PBE+U predicts that monoclinic O8Ta2VZn2 [#15] has an average volume per atom of 11.9 Å³ per atom.
DFT-PBEsol predicts that hexagonal C3GeSi4 [#186] (under uniaxial strain of -3% in the [0001] direction) has a unit-cell edge length a of 6.588 angstrom, a c of 5.227 angstrom, a mass per unit volume of 3.735 g/cm³, an average nearest-neighbor distance ⟨dNN⟩ of 1.949 angstrom, a shortest bond length from Si to its first coordination sphere of 1.891 angstrom and a distance from Si to its farthest first-shell neighbor of 2.008 angstrom.
GW (G0W0 from LDA) gives cubic HfO2 [#225] (under an applied pressure of 8 GPa) a calculated minimum direct band gap of 5.637 eV. As measured, HfO2 (monoclinic, P21/c) at ambient pressure has a smallest direct gap of 5.61 eV (powder, 300 K, diffuse reflectance).
DFT-PBEsol gives monoclinic CdO4Zn3 [#8] a mass per unit volume of 6.009 g/cm³, an average nearest-neighbor distance ⟨dNN⟩ of 1.996 angstrom, a unit-cell edge length a of 12.19 angstrom, a cell length b of 3.309 angstrom, a c of 5.767 angstrom and a cell angle beta (conventional cell) of 117.8 deg.
HSE06@PBE gives tetragonal GeO8Zr3 [#121] (+2.4% equibiaxial strain in (001)) a calculated energy band gap of 5.81 eV.
AM05 predicts that tetragonal PdTi2Zn [#123] (-2% equibiaxial strain in (001)) has a N(E) within ~0.2 eV of EF of 1.048 states/eV per atom and an average vF of 2.503 10⁵ m/s.
DFT (LDA) gives orthorhombic GeTe4Zr [#36] an average volume per atom of 27.7 Å³ per atom. Experiment gives it a volume of 29.04 Å³/atom (150 K, diffraction).
MACE-MPA-0+D3(BJ) (machine-learned potential) predicts that trigonal C6Si5Sn [#156] has a minimum optical phonon frequency ω_min at the Γ point (imaginary modes negative) of 84.69 cm⁻¹.
PET-OMat-S (machine-learned potential) predicts that cubic Ni2PdSn [#225] has a minimum optical phonon frequency ω_min at the Γ point (imaginary modes negative) of 147.0 cm⁻¹.
PET-MAD-S 1.6+D3(BJ) (machine-learned potential) gives orthorhombic AlB3N4 [#44] (under an applied pressure of 4.5 GPa) (remark: without LO-TO splitting) a highest-frequency Γ mode without LO–TO splitting of 1563 cm⁻¹.
GW (G0W0 from PBEsol) gives monoclinic Al3Ga2InN6 [#8] a calculated minimum direct band gap of 3.663 eV.
MACE-MPA-0+D3(BJ) (machine-learned potential) predicts that Sc4Al3N7 [R-3m] (-2% biaxial strain in the (0001) plane) has a strain energy per atom of 14.13 meV per atom and an average of the two in-plane principal stresses (tension taken as positive) of -11.74 GPa.